Simulation summary

When monoclinic TaGaSeCl4 (C2) is calculated with GGA-PBEsol, the volume is 25.9 Å³ per atom.
When monoclinic Ga2S2Se (Cc) (biaxially strained by -3% in the (001) plane) is calculated with Hartree-Fock, the volume is 24.4 Å³ per atom.
When orthorhombic Ti3Ta2NbMn3Ru3 (Cmm2) is calculated with HSE, the volume is 14.2 Å³ per atom.
When SrZnInGa2 (Imm2) is calculated with r²SCAN, the volume is 22.2 Å³ per atom.
We ran SevenNet-0 (machine-learned potential) on rhombohedral AgCuF6 (R-3) (biaxially strained by +1.2% in the (11-20) plane) and found that its volume is 15.0 Å³ per atom.
We ran GGA-PBEsol on ZnInAsSe (R3m) and found that its volume is 25.4 Å³ per atom.
We ran r²SCAN on tetragonal Na2AgBr3 (I4/mmm) and found that its volume is 25.4 Å³ per atom.
When monoclinic Ca2Si3 (C2/m) is calculated with r²SCAN+rVV10, the volume is 22.9 Å³ per atom.
We ran r²SCAN on rock-salt scandium monosulfide (Fm-3m) and found that its volume is 17.7 Å³ per atom. In experiments on ScS (Fm-3m), the volume is 17.23 Å³/atom (diffraction).
We ran r²SCAN on TaVIn (Imma) and found that its volume is 17.3 Å³ per atom.
When cubic lutetium pyrosilicate (Lu2Si2O7) (Fd-3m) is calculated with MACE-MPA-0 (machine-learned potential), the volume is 9.9 Å³ per atom. In experiments on Lu2Si2O7 (C2/m), the volume is 12.51 Å³/atom (293 K, diffraction).
We ran HISS on tetragonal dicopper antimonide (Cu2Sb) (P4/nmm) and found that its volume is 16.3 Å³ per atom. As measured, it has a volume of 16.28 Å³/atom (diffraction).